At the DFT (PBE) level, BaNi$_2$Si$_4$ (space group No. 139) shows a formation energy from the elements of -0.3 eV/atom.
At the DFT (PBE) level, Re$_3$Os$_4$Pd (space group No. 187) shows a magnetic moment per atom of 0.0 μB per atom.
At the PBE+D3 level, NH$_4$HPI$_3$ (space group No. 2) shows a density of 3.53 g/cc.
According to r2SCANh, Rb$_2$NbSCl$_5$ (space group No. 107) has a formation energy from the elements of -1.8 eV/atom.
According to DFT (PBE), MgB$_4$N$_4$ (space group No. 164) has a magnetic moment per atom of 0.0 μB per atom.
According to r2SCAN meta-GGA, Hf2NbN3 (space group P-3m1) has a mean atomic volume of 11 Å³ per atom.
At the HSEsol level, pseudocubic cadmium indium selenide shows a computed band gap of 1.8 eV. Measurements on CdIn2Se4 (P-42m) find a band gap of 1.55 eV (α, indirect, photoconductivity).
According to r2SCAN meta-GGA, FeNi2Pt (space group P4/mmm) has a formation energy from the elements of -0.2 eV/atom.
At the r2SCAN+rVV10 level, LaFeI$_5$Br (space group No. 1) shows a density of 4.80 g/cc, an E$_{compound}$ − E$_{competing}$ phases of 94 meV atom⁻¹ and a cohesive energy of 3.27 eV/atom.
At the r2SCAN+rVV10 level, V$_2$O$_3$F$_2$ (space group No. 65) shows a magnetic moment per atom of 0.0 μB per atom.
At the DFT (PBEsol) level, K6Si2O7 (space group R-3) shows a density of 2.49 g/cc.
At the r2SCAN meta-GGA level, RbPt$_2$S$_3$ (space group No. 166) shows a mean atomic volume of 24 Å³ per atom.
According to r2SCAN+rVV10, Na$_3$VCl$_6$ (space group No. 193) has a mean atomic volume of 26 Å³ per atom.
According to PBEsol+U+V (U and V by linear response), FeZrF$_6$ (space group No. 71) has a PBEsol+U+V max. site moment of 3.48 Bohr magnetons.
According to r2SCAN+U, Cr(SO$_4$)F (space group No. 85) has a largest atomic magnetic moment of 2.42 Bohr magnetons, a magnetization of 0.00 T and an energy by which FM order is favored over the best competing order of -16 meV per magnetic atom.
At the r2SCAN meta-GGA level, NaFeSiF$_7$ (space group No. 74) shows a mean atomic volume of 13 Å³ per atom.
According to DFT (PBE), Sc$_3$AlO$_6$ (space group No. 148) has a computed minimum direct energy gap of 4.47 eV.
According to r2SCAN+U, FeCr$_2$O$_7$ (space group No. 5) has a magnetic moment per atom of 0.0 μB per atom.
According to r2SCAN meta-GGA, Fe$_4$Co$_2$B$_3$ (space group No. 140) has a largest atomic magnetic moment of 2.44 Bohr magnetons, a magnetization of 1.75 T, a spin polarization ratio at the Fermi energy (absolute value) of 66 % and an energy by which FM order is favored over the best competing order of 120 meV per magnetic atom.
According to r2SCAN meta-GGA, CaPdF$_4$ (space group No. 140) has a mean atomic volume of 13 Å³ per atom.
At the r2SCAN+U level, Sr$_2$Fe$_2$O$_5$ (space group No. 62) shows a mean atomic volume of 14 Å³ per atom. In the lab, Sr2Fe2O5 (Ima2) shows a volume of 13.57 Å³/atom (diffraction).
According to DFT (PBE), CsMoF4 (space group Pmna) has a mean atomic volume of 19 Å³ per atom.
According to r2SCAN+rVV10, KAl(SO4)2 (space group P-3) has a shear modulus μ of 36 GPa and a tensile modulus of 81 GPa.
At the r2SCAN meta-GGA level, BaCo$_5$Sb$_3$ (space group No. 63) shows a formation energy from the elements of -0.1 eV/atom.